First-principles data

FrKAu4P2 [I-4m2], neutral P self-interstitial, 32-atom cell | r2SCAN | calculated widest gap near the Fermi level 0.436 eV | calculated gap between filled and empty levels 0.000 eV
CsMnBr3 [P63/mmc], neutral Mn vacancy, 30-atom cell | HSE06 (remark: not the ground state) | calculated widest gap near the Fermi level 2.608 eV | calculated gap between filled and empty levels 0.897 eV | net spin moment of the cell 23 μB | largest spin moment on one atom 4.551 μB
ordered Cd0.75Zn0.25Se0.25Te0.75 [Pmm2], Sb replacing Cd (next to 1 Se and 3 Te), 1 in 12 | LDA (remark: doubtful: the moment doesn't fit the electron count, so bands are partly filled on this k-mesh) | calculated widest gap near the Fermi level 0.706 eV | calculated gap between filled and empty levels 0.000 eV
Na4BeAlSi4O12Cl [I-4] | HLE17 | calculated widest gap near the Fermi level 6.296 eV | calculated gap between filled and empty levels 6.296 eV
Rb2KCoH6 [Fm-3m], neutral H self-interstitial, 40-atom cell | HSE06 | calculated widest gap near the Fermi level 3.761 eV | calculated gap between filled and empty levels 0.000 eV
BaCaMnTe3 [Cmcm], neutral Mn-on-Te antisite (6-fold site), 36-atom cell | r2SCAN (remark: not the ground state) | calculated widest gap near the Fermi level 0.626 eV | calculated gap between filled and empty levels 0.398 eV
ordered ZnS0.125Se0.875 [R3m], neutral S antisite on the Se site (site 7 of 7), 48-atom cell | HSE06 | calculated widest gap near the Fermi level 2.340 eV | calculated gap between filled and empty levels 2.340 eV
alpha-SrGeP2O8, neutral P self-interstitial, 48-atom cell | PBEsol (remark: doubtful) | calculated widest gap near the Fermi level 1.402 eV
delafossite ScCuO2 [R-3m], Mo replacing Sc, 1 in 7 | DD-PBE0 | calculated widest gap near the Fermi level 2.640 eV | calculated gap between filled and empty levels 2.640 eV; vs measured: undoped ScCuO2 (3-layer polytype, R-3m): optical gap 3.88 eV (powder, UV-vis absorption spectra)
Cs2InCrBr6 [Fm-3m], neutral interstitial O atom, 30-atom cell | LDA (remark: not the ground state) | calculated widest gap near the Fermi level 0.237 eV | calculated gap between filled and empty levels 0.237 eV
CaMg2PBi [P3m1] | vdW-DF2 | calculated widest gap near the Fermi level 0.774 eV | calculated gap between filled and empty levels 0.774 eV
Ga4B4P5TeSb2 [P1], far pair | LDA (remark: doubtful) | calculated widest gap near the Fermi level 0.498 eV
Mg2Sc3GaO8 [Cm], neutral Mg vacancy (site 2 of 2), 28-atom cell | HSE06 | calculated widest gap near the Fermi level 2.988 eV | calculated gap between filled and empty levels 1.349 eV | net spin moment of the cell 2 μB | largest spin moment on one atom 0.623 μB
ordered In0.5Ga0.5S0.125Se0.875 [P1], neutral Se self-interstitial, 32-atom cell | HSE06+D3(BJ) | calculated widest gap near the Fermi level 1.261 eV | calculated gap between filled and empty levels 1.261 eV
Cd2Hg2STe3 [R3m], As substituting for S, 1 in 4 | HSE06 | calculated widest gap near the Fermi level 0.329 eV | calculated gap between filled and empty levels 0.000 eV
InAl2NP2 [Imm2], Sn replacing In, 1 in 5 | DSH (remark: doubtful: the moment doesn't fit the electron count, so bands are partly filled on this k-mesh) | calculated widest gap near the Fermi level 0.736 eV | calculated gap between filled and empty levels 0.000 eV | net spin moment of the cell 0.750 μB | largest spin moment on one atom 0.116 μB
BaCuAs [P213], K replacing Ba, 1 in 16 | PBEsol | calculated widest gap near the Fermi level 0.695 eV | calculated gap between filled and empty levels 0.000 eV
pyrochlore In2Ge2O7, Pt replacing In, 1 in 8 | HSE06 | calculated widest gap near the Fermi level 2.300 eV | calculated gap between filled and empty levels 2.300 eV | net spin moment of the cell 1 μB | largest spin moment on one atom 0.575 μB; vs measured: undoped In2Ge2O7 (C2/m): band gap 4.43 eV
Na2SO3 [P-3], neutral missing Na atom (site 1 of 3), 36-atom cell | HSE06 | calculated widest gap near the Fermi level 6.048 eV | calculated gap between filled and empty levels 0.000 eV | net spin moment of the cell 1 μB | largest spin moment on one atom 0.037 μB
Na2AcSbTe4 [P2/m] | PBEsol | calculated widest gap near the Fermi level 0.809 eV | calculated gap between filled and empty levels 0.809 eV
PbZrO3 [Imma] | vdW-DF-C09 | calculated widest gap near the Fermi level 2.077 eV | calculated gap between filled and empty levels 2.077 eV
CaTiO3 [Imma], neutral missing O atom (4-fold site), 40-atom cell | HSE06 (remark: doubtful: the moment doesn't fit the electron count, so bands are partly filled on this k-mesh) | calculated widest gap near the Fermi level 2.532 eV | calculated gap between filled and empty levels 0.000 eV | net spin moment of the cell 1.5 μB | largest spin moment on one atom 0.207 μB; vs measured: undoped CaTiO3 (Pnma): band gap 3.6 eV (approximate)
2H-WTe2, Ge replacing Te, 1 in 16 | LDA | calculated widest gap near the Fermi level 0.440 eV | calculated gap between filled and empty levels 0.440 eV; vs measured: WTe2 (1T'): band gap 0.06 eV (monolayer, film, epitaxial, approximate, spin-orbit gap, STS and ARPES)
AgIn2SbTe2 [Cm], Zn substituting for In, 1 in 12 | HSE06 | calculated widest gap near the Fermi level 0.418 eV | calculated gap between filled and empty levels 0.000 eV
rhombohedral BaBiO3, K replacing Bi (site 2 of 2), 1 in 8 | r2SCAN+SOC | calculated widest gap near the Fermi level 0.473 eV | calculated gap between filled and empty levels 0.000 eV
SiSe2 [C2/m], Te replacing Se, 1 in 24 | DD-RSH-CAM | calculated widest gap near the Fermi level 3.607 eV | calculated gap between filled and empty levels 3.607 eV; vs measured: undoped SiSe2 (phase not stated): band gap 2.4 eV
BaSr2GaO4F [I4/mcm], Se substituting for O, 1 in 16 | TASK | calculated widest gap near the Fermi level 5.369 eV | calculated gap between filled and empty levels 5.369 eV
CsC2O2 [C2/m], N replacing C, 1 in 16 | HSE06 | calculated widest gap near the Fermi level 2.175 eV | calculated gap between filled and empty levels 2.175 eV | net spin moment of the cell 1 μB | largest spin moment on one atom 0.203 μB
zinc-blende GaN, Ir replacing Ga, 1 in 16 | r2SCAN | calculated widest gap near the Fermi level 0.684 eV | calculated gap between filled and empty levels 0.000 eV; vs measured: undoped GaN (zincblende, F-43m): band gap 3.3 eV (0 K, direct)
Rb4AuBr3 [Cmmm] | RS-DDH | calculated widest gap near the Fermi level 5.201 eV | calculated gap between filled and empty levels 5.201 eV
SrLaAgS2Te [Cmcm], neutral S antisite on the Ag site, 36-atom cell | r2SCAN0 | calculated widest gap near the Fermi level 1.381 eV | net spin moment of the cell 1 μB | largest spin moment on one atom 0.229 μB
ordered GaSe0.375S0.625 [P3m1], neutral Se antisite on the S site (site 3 of 5), 48-atom cell | HSE06+D3 | calculated widest gap near the Fermi level 2.242 eV | calculated gap between filled and empty levels 2.242 eV